Simulation summary

With HSE06@PBE, we obtain for gamma-tellurium dioxide (001) (13.2 Å thick) a calculated minimum vertical band gap of 4.249 eV. As measured, bulk TeO2 (alpha-TeO2 (paratellurite), P41212) has a smallest direct gap of 3.79 eV (powder, diffuse reflectance spectroscopy).